Computed values

PbGe2Si5 (#25); MACE-MPA-0 (machine-learned potential); lowest Γ-point phonon frequency excluding acoustic modes (imaginary reported as negative): 52.82 cm^-1
LaRhIn2 (#63); SevenNet-l3i5 (machine-learned potential); lowest Γ-point phonon frequency excluding acoustic modes (imaginary reported as negative): 54.61 cm^-1
PtNi (R-3m), +1% biaxial strain in the (11-20) plane, other dimensions held; DFT-PBEsol; lowest Γ-point phonon frequency excluding acoustic modes (imaginary reported as negative): 127.6 cm^-1
BeCdGe2As4 (#82); DFT-r2SCAN; lowest Γ-point phonon frequency excluding acoustic modes (imaginary reported as negative): 70.95 cm^-1
In7N2P4As (#160); DFT-PBEsol; lowest Γ-point phonon frequency excluding acoustic modes (imaginary reported as negative): 27.53 cm^-1
anti-ThCr2Si2-type Gd2BiO2, +2% (001) biaxial strain; CHGNet 0.3.0 (machine-learned potential); lowest Γ-point phonon frequency excluding acoustic modes (imaginary reported as negative): 26.09 cm^-1
LuNbAl4 (#216); PBEsol+U; lowest Γ-point phonon frequency excluding acoustic modes (imaginary reported as negative): 128.8 cm^-1
ScMo5 (#65); DFT-HSE06; lowest Γ-point phonon frequency excluding acoustic modes (imaginary reported as negative): 177.3 cm^-1
Ti3CuAl2 (#156); PET-OMAD-S (machine-learned potential); lowest Γ-point phonon frequency excluding acoustic modes (imaginary reported as negative): 62.72 cm^-1
NaFeO6Br (#149), lattice parameters set to NaFeO6I values; DFT-PBEsol; lowest Γ-point phonon frequency excluding acoustic modes (imaginary reported as negative): -175.3 cm^-1
Sc2ZnIn (P4/mmm), +2.25% shear strain between [100] and [001]; DFT-r2SCAN; lowest Γ-point phonon frequency excluding acoustic modes (imaginary reported as negative): 111.8 cm^-1
rutile germania, -2.25% (110) biaxial strain; DFT-r2SCAN; lowest Γ-point phonon frequency excluding acoustic modes (imaginary reported as negative): 140.9 cm^-1; average high-frequency dielectric constant: 3.859; mean long-wavelength refractive index: 1.964 [observed: unstrained GeO2 (P42/mnm): electronic permittivity = 4.1 (in the basal plane); unstrained GeO2 (tetragonal, rutile, P42/mnm): refractive index = 2.05]